{"compound": "GeO2", "space_group": "C2/c", "expt.": "GeO2 (P42/mnm): volume 9.23 Å³/atom (diffraction)", "method": "GGA-PBEsol", "volume [Å³ per atom]": 15.7}
{"compound": "monoclinic Li₂TaNbO₆", "space_group": "#5", "system": "(001)-plane biaxial strain: -0.75%", "method": "DFT-LDA", "lattice constant a [Å]": 4.948, "lattice constant b [Å]": 9.442, "lattice constant c [Å]": 4.936, "density [g/cm³]": 5.682, "mean distance to the nearest neighbour [Å]": 1.964, "shortest distance from Nb to its first shell of neighbours [Å]": 1.936}
{"compound": "δ-Pd₂Al₃", "system": "(112̄0)-plane biaxial strain: +1.5%", "method": "MEAM (force field)", "energy relative to the unstrained cell [meV/atom]": 3.545, "mean in-plane stress, positive in tension [GPa]": 2.479}
{"compound": "MgZnSiGeO6", "space_group": "R3", "system": "+3% biaxial strain in the (0001) plane", "method": "HSE06 hybrid DFT", "theoretical smallest direct gap [eV]": 4.723}